DFT results

| formula | space group | system | functional | calculated band gap [eV] | lab value |
|---|---|---|---|---|---|
| V2TiSiC4 | #156 | +2.25% strain along the [0001] axis, no transverse cell relaxation | DFT-PBEsol | 0.00 | - |
| CsCuSe | Cmcm | -1.2% uniaxial strain along [100] | hybrid DFT (HSE06) | 2.78 | - |
| WCo3Si4 | #146 | - | hybrid DFT (HSE06) | 0.00 | - |
| stannite Cu2CdSiTe4 | #121 | - | TASK | 1.19 | - |
| Sr2KTl3O4 | #8 | - | HSE06+D3(BJ) | 2.23 | - |
| SrSb2SnO6 | #146 | uniaxially strained by +3% along [0001] | hybrid DFT (HSE06) | 4.33 | - |
| TeO2 | #5 | - | HISS | 4.94 | TeO2 (P41212): optical gap = 3.5 eV |
| NaLi2AgI4 | #121 | - | hybrid DFT (HSE06) | 4.24 | - |
| Pt6Ge2S | #189 | - | MS-PBEl | 0.00 | - |
| LaNiGe | #187 | - | HISS+SOC | 0.00 | - |
| ordered In0.25Al0.75Sb | #38 | - | BEEF-vdW | 0.63 | - |
| In4AlP3As2 | #160 | - | hybrid DFT (HSE06) | 1.15 | - |
| Zn3InSnSe2 | R-3m | - | SG4 | 0.00 | - |
| GaSiO3 | #162 | strained +2.25% in shear between [0001] and [11-20] | DSH | 6.98 | - |
| SrCu2O2 | #141 | +2% strain along the [001] axis, no transverse cell relaxation | hybrid DFT (HSE06) | 3.23 | unstrained SrCu2O2 (tetragonal, I41/amd): optical gap = 3.3 eV (direct, approximate) |
| kesterite Cu2CdGeSe4 | - | - | r2SCANh | 0.86 | Cu2CdGeSe4 (I-42m): band gap = 1.29 eV (300 K) |